PET-OMAD-S (machine-learned potential) run on B2 RuTi (No. 221), -2.4% biaxial strain in the (001) plane finished: volume = 14 Å³/atom; vs experiment: unstrained RuTi (Pm-3m): volume = 14.47 Å³/atom (diffraction)
DFT (PBE) run on Sr2HfSnO6 (P4/m) finished: volume = 14 Å³/atom
GFN1-xTB (tight binding) run on B6N5P (P-6m2) finished: volume = 10 Å³/atom
PET-MAD-S 1.6+D3(BJ) (machine-learned potential) run on tetragonal ordered CuIn0.5Ga0.5Te2 (No. 82), +3% uniaxial strain along [001] finished: volume = 28 Å³/atom
DFT (PBEsol) run on monoclinic Cl2CuFV (No. 12), at 3 GPa (remark: doubtful: it relaxed to a cell whose proportions differ from the given one's by over 8%) finished: volume = 16 Å³/atom
PET-MAD-S 1.6 (machine-learned potential) run on trigonal ordered Ga1.5Al0.5NAs (No. 156), at 7.5 GPa finished: volume = 16 Å³/atom
DFT-LDA run on orthorhombic BeHg4Te5 (No. 44) finished: volume = 31 Å³/atom
DFT (PBEsol) run on Bi2O2Se (I4/mmm), +1.6% biaxial strain in the (001) plane finished: volume = 19 Å³/atom; vs experiment: unstrained Bi2O2Se (I4/mmm): volume = 18.49 Å³/atom (diffraction)